Computed values

[r2SCAN] Al₂HfO₅ [Cmcm]: theoretical density = 5.87 g/cm3, energy relative to the most stable decomposition products = 96 meV atom⁻¹, cohesive energy per atom = 6.87 eV/atom
[PBEsol] PaSn₄ [P4/mmm]: atomic volume = 25.1 Å³/atom
[r2SCAN] Pt₈Si₃B [Cm]: hardening of the highest Raman-active phonon for 1% linear compression = 25.4 cm^-1
[r2SCAN] LiAgMgGeTe₄ [I4̄]: atomic volume = 31.9 Å³/atom
[r2SCAN] Ti₄GeB₄N [P6̄m2]: phonon-limited resistivity at 300 K along the most conductive direction (r2SCAN) = 59.14 micro-ohm cm, resistivity anisotropy ρ_max/ρ_min (r2SCAN) = 1.23, phonon-limited resistivity at 77 K from the Ziman formula (r2SCAN) = 4.19 micro-ohm cm, temperature coefficient of resistivity (TCR) due to electron-phonon scattering at 300 K = 0.454 % per K, Drude relaxation time at 300 K (r2SCAN) = 8.0 fs, intraband plasma energy at the r2SCAN level = 3.10 eV
[HSE06] germanium monoselenide (GeSe) [C2/m]: computed bandgap energy = 0.55 eV [lab value: GeSe (Pnma): band gap 1.13 eV (single crystal, room-temperature absorption)]
[r2SCAN] CaSnO3 [R-3]: atomic volume = 13.4 Å³/atom [lab value: volume 13.29 Å³/atom (diffraction)]
[r2SCAN] DyThNi₄ [Pmmm]: average interband ε_2 from 800 to 2500 nm = 35.4, mean absorption cross section per unit volume of a small sphere in water at wavelengths from 700 to 1350 nm = 4.3 μm² per μm³, mean absorption cross section per unit volume of a small sphere in water at wavelengths from 400 to 700 nm = 13.0 μm² per μm³